Calculated properties

Task: estimate the HSE06 result for BaAu2SiS3Se (C2) (C2 order with 40% unlike pairs).
Answer: atomic volume 25.8 Å³/atom

Q: What does WC give for K₂PdHg₂Cl₈ (C2/m) (remark: doubtful: it relaxed to a cell whose proportions differ from the given one's by over 8%)?
A: The atomic volume is 24.2 Å³/atom.

Q: What does PET-MAD-S 1.6 (machine-learned potential) give for pavonite (AgBi₃S₅)?
A: The atomic volume is 25.2 Å³/atom.
Measurements on AgBi3S5 (C2/m) find a volume of 24.46 Å³/atom (diffraction).

Q: What does SevenNet-l3i5 (machine-learned potential) give for Cr3NiN (P-4m2) (remark: doubtful)?
A: The atomic volume is 10.6 Å³/atom.

Task: estimate the HSE06 result for AuSbS₂ (Pnma) (under 3 GPa pressure).
Answer: atomic volume 22.1 Å³/atom

Task: estimate the PBEsol result for HfPtIn5 (P4/mmm).
Answer: atomic volume 21.7 Å³/atom

Q: What does r2SCAN-L give for Cr (Fm3̄m)?
A: The atomic volume is 11.6 Å³/atom.
Experimentally, it has a volume of 12.46 Å³/atom (diffraction).

Task: estimate the HSE12s+SOC result for TaIr₃Al₂ (P4/mmm) (under 20 GPa pressure).
Answer: atomic volume 13.1 Å³/atom

Task: estimate the r2SCAN result for Bi₂ScS₄I (C2/m).
Answer: atomic volume 26.9 Å³/atom

Q: What does r2SCAN give for Pb₄GeSi₇ (P3m1) (under 2 GPa pressure) (remark: doubtful: the cell's symmetry or starting geometry may have kept it from a lower structure)?
A: The atomic volume is 25.2 Å³/atom.

Q: What does PBEsol give for Ni₃Ir (Immm)?
A: The atomic volume is 11.4 Å³/atom.

Q: What does r2SCAN give for CoCuAuNi₂ (P4mm) (biaxially strained by -0.8% in the (001) plane)?
A: The atomic volume is 12.2 Å³/atom.

Q: What does PBEsol give for CrIr₃Rh₂ (Amm2)?
A: The atomic volume is 13.4 Å³/atom.

Q: What does rigid-ion Morse (force field) give for ilmenite NiTiO3 (R-3) (-2% uniaxial strain along [0001])?
A: The atomic volume is 10.3 Å³/atom.
In experiments on unstrained NiTiO3 (R-3), the volume is 10.11 Å³/atom (diffraction).

Task: estimate the CHGNet 0.3.0 (machine-learned potential) result for LaAu₂Li₂ (I4/mmm) (biaxially strained by +0.8% in the (001) plane) (remark: doubtful: it relaxed to a cell whose proportions differ from the given one's by over 8%).
Answer: atomic volume 21.2 Å³/atom

Q: What does LDA give for SnS₂ (R3̄m) (under 3 GPa pressure)?
A: The atomic volume is 20.4 Å³/atom.

Q: What does SevenNet-l3i5 (machine-learned potential) give for NbMoCr₂N₂ (P4mm) (biaxially strained by -1.5% in the (001) plane)?
A: The atomic volume is 11.0 Å³/atom.

Task: estimate the PET-OMat-S (machine-learned potential) result for Ni₂AuCuSn₄ (P3̄m1).
Answer: atomic volume 19.2 Å³/atom

Task: estimate the MACE-MPA-0 (machine-learned potential) result for Ba₂CdN₂ (I4/mmm) (uniaxial [110] strain of -0.5%).
Answer: atomic volume 24.5 Å³/atom

Q: What does PBEsol give for Ca₅Ga₂P₄ (Cmce) (under 4 GPa pressure)?
A: The atomic volume is 23.8 Å³/atom.

Q: What does MACE-MPA-0 (machine-learned potential) give for Cu3AsS4 (P-43m) (-1.6% biaxial strain in the (001) plane)?
A: The atomic volume is 18.5 Å³/atom.
In the lab, unstrained Cu3AsS4 (Pmn21) shows a volume of 18.46 Å³/atom (diffraction).

Q: What does r2SCAN give for Hf₈NiGe₃ (P422)?
A: The atomic volume is 18.8 Å³/atom.

Task: estimate the r2SCAN result for Cd₂PtSn (Cmc2₁) (uniaxial [001] strain of +0.5%).
Answer: atomic volume 21.1 Å³/atom

Q: What does SevenNet-l3i5 (machine-learned potential) give for In₂Ga₂SeTe₃ (R3m)?
A: The atomic volume is 27.6 Å³/atom.